First-principles data

formula & space group & system & functional & remark & cell volume per atom [Å³/atom] & experiment \\
\hline
Sr4Mn4Sn3Ge & I4mm & - & HSE06 & not the ground state; doubtful & 28.3 & - \\
clinobisvanite (VBiO$_4$) & - & - & SevenNet-l3i5 (machine-learned potential) & - & 13.2 & volume = 12.88 Å³/atom (295 K, diffraction) \\
Ga$_3$P$_2$Sb & I-4m2, tetragonal & at 6 gigapascals & N12 & - & 20.9 & - \\
AgPt$_5$ intermetallic & C2/m, monoclinic & - & PET-OMat-S (machine-learned potential) & - & 15.9 & - \\